DFT results

When YBS₃ (space group R32) is calculated with HSE, the computed band gap Eg is 2.9 eV.
We ran rev-vdW-DF2 on Ca2InSbTe4 (space group Cmmm) and found that its computed band gap Eg is 0.0 eV.
When InAu₂TlS₄ (space group P2/m) is calculated with r²SCAN, the computed band gap Eg is 0.2 eV.
We ran r²SCAN on TiO2 (space group Pnma) and found that its computed band gap Eg is 2.9 eV. In the lab, TiO2 (I41/amd) shows a band gap of 3.17 eV (powder, 295 K, diffuse reflectance).
We ran r2SCAN+rVV10 on BiMgO₄B (space group Pbcn) and found that its computed band gap Eg is 3.4 eV.
When Sn₂TeBr₂ (space group R-3m) is calculated with HSE06+D3, the computed band gap Eg is 1.5 eV.
When Na2CoTe2F (space group P-3m1) is calculated with r2SCAN+rVV10, the computed band gap Eg is 0.0 eV.
When CrFeAs4 (space group P2/m) is calculated with HSE, the computed band gap Eg is 0.0 eV.
When Bi₅NaS₈ (space group C2/m) is calculated with HSE, the computed band gap Eg is 1.4 eV.
When B2 thorium monoselenide is calculated with r²SCAN, the computed band gap Eg is 0.0 eV. In experiments on ThSe (Fm-3m), the band gap is 0 eV (a metal, no gap).
We ran GW (G₀W₀@r2SCAN) on sodium tantalum oxide (space group R3c) and found that its computed band gap Eg is 4.9 eV. In the lab, NaTaO3 (Pnma) shows a band gap of 3.91 eV.
When NaRbH₂ (space group R-3m) is calculated with HSE, the computed band gap Eg is 4.0 eV.
When Th₃HfC₂N₈ (space group C2) is calculated with r²SCAN, the computed band gap Eg is 2.5 eV.
When tetragonal sodium thiophosphate is calculated with DD-RSH-CAM, the computed band gap Eg is 4.4 eV. In the lab, it shows a band gap of 4.05 eV (powder, UV-vis diffuse reflectance).
We ran r²SCAN on BiSrLi (space group P6₃/mmc) and found that its computed band gap Eg is 1.1 eV.
We ran HSE on LiB₅C (space group P2₁2₁2₁) and found that its computed band gap Eg is 2.2 eV.